Computed values

Q: What does DD-r²SCANH give for RbTiPO5 (space group Pna21)?
A: The calculated E_gap is 6.0 eV.
In experiments on it, the optical gap is 3.35 eV (along b, polarized transmission).

Q: What does GFN1-xTB (tight binding) give for In4NP2As (space group Pmm2) (Pmm2-ordered, unlike-pair fraction 29%)?
A: The volume is 24 Å^3/atom.